Calculated properties

Calculations on BaSiO3 in P-1 with r2SCAN yield a density of 4.37 g/cm³, an energy above competing phases of 28 meV/atom and a cohesive energy of 6.26 eV/atom. When BaSiO3 (P212121) is measured, the density is 4.4 g/cm³.
With r2SCAN, we obtain for AlInMgS₄ in Imma a density of 3.43 g/cm³, an energy above competing phases of 34 meV/atom and a cohesive energy of 3.98 eV/atom.
Calculations on RbPbAu3Si2Te6 in P312 with G0W0 with spin-orbit coupling yield a computed band gap of 1.72 eV.
Calculations on CuAgSiTe₃ in Cc with r2SCAN yield an energy of formation of -0.10 eV/atom.
With r2SCAN, we obtain for PdPo (112̄0) in P6₃/mmc a work function of 4.50 eV.
Calculations on Cu2AgSnP7 in P-1 with phonons at Γ and the response to a field (r²SCAN) yield a static permittivity, as AMSET was given it of 17.1 and a polar phonon's effective energy of 15 meV.
With r²SCAN+rVV10, we obtain for ZnCuRb₂SiAs₃ (101̄) in Pm (remark: may be polar) a surface energy of 0.48 J/m2.
With DD-r²SCANH with spin-orbit coupling, we obtain for Lu₂GeO₅ in C2/c an excess of the least direct gap over the band gap by DD-r2SCANH of 0.00 eV.
With r²SCAN+U, we obtain for VTiO₃ in Pna2₁ a bulk modulus of 143 GPa.
Calculations on B₄P₄H₁₆F₄ in P2₁/m with r²SCAN+rVV10 yield a volume of 10.4 Å³/atom.
With r²SCAN+U, we obtain for AlBe₂CuO₄ in P3̄m1 an energy of formation of -2.71 eV/atom.
With HSE06 with spin-orbit coupling where it matters, at 300 K, we obtain for BaIn2P2 in P63/mmc (carriers: electrons) a density-of-states mass of the electrons in HSE06 of 0.16 mₑ.
Calculations on Zn2MnF6 in C2/m with r²SCANh yield a computed least direct gap of 3.78 eV, a density of 4.42 g/cm³ and an energy above competing phases of 37 meV/atom.
With r²SCAN+U, we obtain for MnCoPb₂O₆ in R3 a volume of 12.1 Å³/atom.
With r2SCAN, we obtain for AuMn₂ in I4/mmm a largest atomic moment of 3.99 μB, a magnetisation of 0.00 T, a size of the spin polarisation at Fermi level of 0.00 % and a lead of parallel spins over the best other order of -394 meV per magnetic atom. In the lab, it shows an ordered moment of 4.56 μB (single crystal, for Mn, 295 K, single-crystal neutron diffraction).
With r2SCAN, we obtain for Pd5TlAs in P4/mmm a resistivity at 300 K of a square wire 8 nm wide in r2SCAN of 42.5 μΩ cm.